Computed values

When Cs2InGaSe4 in I-42m is calculated with MACE-MPA-0 (machine-learned potential), the shear modulus (Hill average) is 10.04 GPa, the Young's modulus (Hill average) is 25.72 GPa, the elastic constant C11 is 31.92 GPa, the elastic constant C12 is 12.55 GPa, the elastic constant C13 is 4.16 GPa and the elastic constant C33 is 78.77 GPa. We ran TPSS on LiAuSn2 in P-3m1, No. 164 (uniaxial strain ∥ [0001]: -1.5%) and found that its density of states within about 0.2 eV of the Fermi level is 0.351 states/eV per atom, its mean Fermi velocity is 9.841 10⁵ m/s and its uniaxial stress, positive in tension is -0.854 GPa. We ran PBEsol on ordered NaIn0.5Al0.5 in F-43m, No. 216 and found that its energy of formation is 0.00 eV per atom. When NaCoO2 in Pmmn, No. 59 is calculated with MACE-MPA-0+D3(BJ) (machine-learned potential), the energy relative to the R-3m structure is 30.89 meV/atom. We ran PET-MAD-S 1.6 (machine-learned potential) on TlI in Cmcm, No. 63 (remark: doubtful: it includes the strain energy of another functional's geometry) and found that its energy of formation is -0.89 eV per atom. When it is measured, the formation enthalpy is -124.2 kJ/mol, or -0.6436 eV/atom (298 K). When Ba2ZrTiO6 in P4/mmm (-1% uniaxial strain along [001]) is calculated with PBE, the energy relative to the unstrained cell is 1.129 meV/atom and the uniaxial stress, positive in tension is -2.505 GPa. When A-La2O3 (under 3 GPa pressure) is calculated with LDA, the volume is 15.5 Å³ per atom. In experiments on La2O3 (Ia-3) at ambient pressure, the volume is 18.62 Å³/atom (diffraction). When MnCoSn2O6 in R3, No. 146 (-3% equibiaxial strain in (0001)) is calculated with rigid-ion Morse (force field) (remark: not the ground state), the volume is 11.1 Å³ per atom.